1. Ca7Zn4Ga4 (space group P-43m): r²SCAN+rVV10 ρ 3.72 g/cc, decomposition energy (negative if stable) 84 meV atom⁻¹, cohesive energy 2.63 eV/atom, D(EF) 0.17 per eV per atom
2. YNiH3 (space group Cmcm, No. 63): r²SCAN magnetic moment per atom 0.17 μB/atom
3. CsScTe3 (space group Cmcm, No. 63): r²SCAN magnetic moment per atom 0.00 μB/atom
4. Y10C4I11 (space group C2/m): r²SCAN+rVV10 ρ 5.46 g/cc, decomposition energy (negative if stable) 1 meV atom⁻¹, cohesive energy 4.87 eV/atom, D(EF) 0.28 per eV per atom
5. germanium dichloride (space group P4_12_12, No. 92): r²SCAN average electron effective mass 0.67 m0
6. Cu3Cl4 (space group I-42m, No. 121): B3LYP magnetic moment per atom 0.02 μB/atom
7. SrLaFe2N3 (space group C2): r²SCAN ρ 5.40 g/cc, decomposition energy (negative if stable) -12 meV atom⁻¹, cohesive energy 5.06 eV/atom
8. TlCNO (space group Ima2, No. 46): r²SCAN, of the electrons alone, at long wavelengths birefringence magnitude 0.152, optical refractive index 2.084
9. Mg2SnAs2 (space group P-3m1): HSE high-frequency dielectric constant 18.61, min. optical phonon freq. (Γ point) 33 1/cm, highest Γ-point phonon frequency including LO–TO splitting 281 1/cm
10. BaCaNCl (space group R3m): HSE calculated band gap 2.65 eV
11. BaMn2Bi2 (space group P-3m1, No. 164): r²SCAN conduction-band density of states effective mass 1.82 m0, smallest principal value of the conduction-band effective mass tensor 0.53 m0, m*e along the heaviest axis 1.35 m0, interband spacing to the next-higher band at the electron band edge 0.96 eV, DOS effective mass md* for holes 0.81 m0, hole effective mass in the lightest direction 0.30 m0
12. BaCaTi2O6 (space group Pmc2_1, No. 26): r²SCAN+rVV10 heat of formation -3.47 eV/atom
13. NbAsS (space group Immm, No. 71): r²SCAN solar-weighted absorptance of a planar surface 54 %, light transmittance τv of a layer of thickness 200 nm under daylight illumination 0.0 %, R(633 nm) 47 %, plasmonic figure of merit −ε′/ε″ at 633 nm 0.00, reflectance difference between polarizations at 633 nm 13 points
14. SrMgGe (space group P4/nmm, No. 129): r²SCAN+rVV10 volume 25.9 Å^3/atom
15. CsNi2P2 (space group I4/mmm, No. 139): GGA-PBEsol room-temperature resistivity 27.3 uOhm cm
16. ScRu2Si2 (space group I4/mmm, No. 139): r²SCAN+rVV10 magnetic moment per atom 0.00 μB/atom
17. NaZnSi (space group P4/nmm, No. 129): r²SCAN volume 19.6 Å^3/atom
18. Li2Cu2ZrS4 (space group C2/m, No. 12): r²SCAN ρ 3.90 g/cc, decomposition energy (negative if stable) 21 meV atom⁻¹, cohesive energy 4.37 eV/atom
19. Na5LiB2P4 (space group P2_1, No. 4): r²SCAN+rVV10 magnetic moment per atom 0.00 μB/atom
20. cesium tin(IV) iodide (space group Fm-3m, No. 225): r²SCAN+rVV10 heat of formation -1.08 eV/atom
21. Hg4TaCl6 (space group C2/m, No. 12): r²SCAN+rVV10 spectral width of the transparent region above the lowest plasmon frequency 0.00 eV, width of the photon-energy range with indefinite permittivity 2.05 eV, chroma 36, L* 72, a* (redness/greenness) 2, b* (yellowness/blueness) 36
22. Ba3Cu2 (space group P-6m2, No. 187): r²SCAN ρ 4.28 g/cc, cohesive energy 2.80 eV/atom, D(EF) 0.76 per eV per atom
23. copper(I) sulfide (space group Fm-3m, No. 225): a learned potential, Reuss's bound at 300 K, on a structure that the potential relaxed and DFT didn't bulk modulus in the Reuss approximation at 300 K computed with a machine-learned force field 94 GPa
24. praseodymium oxyselenide (space group P-3m1, No. 164): r²SCAN volume 20.2 Å^3/atom; vs experimental value: volume 19.66 Å³/atom (diffraction)
25. GaSeCl (space group P6_3mc, No. 186): a calculation of effective masses (r²SCAN on HSE06+D3's structure, without spin-orbit coupling) average effective mass of holes 1.30 m0, conduction-band density of states effective mass 0.23 m0, smallest principal value of the conduction-band effective mass tensor 0.16 m0, m*e along the heaviest axis 0.53 m0, interband spacing to the next-higher band at the electron band edge 0.56 eV, DOS effective mass md* for holes 2.32 m0
26. potassium hexafluoroarsenate (space group R-3, No. 148): r²SCAN+rVV10 volume 17.3 Å^3/atom; vs experimental value: KAsF6 (R-3m): volume 14.11 Å³/atom (diffraction)
27. RbAu(SeO4)2 (space group C2/m, No. 12): HSE calculated lowest direct bandgap 3.21 eV
28. Na2CaZrO4 (space group P1, No. 1): PBE0 heat of formation -2.70 eV/atom
29. Mg3NiAl3Si2 (space group P-62m, No. 189): r²SCAN magnetic moment per atom 0.00 μB/atom
30. ZrSiP (space group Pnma, No. 62): GGA-PBEsol ρ 5.08 g/cc, D(EF) 0.64 per eV per atom
31. Pd3CdTl2 (space group P6/mmm, No. 191): GGA-PBEsol room-temperature resistivity 11.8 uOhm cm
32. Li2PtH2 (space group Immm), wavelength: 633, thickness: 10: r²SCAN, for the best-conducting or the mean polarisation energy of the first plasmon for the polarisation of highest conductivity or averaged over polarisations 3.73 eV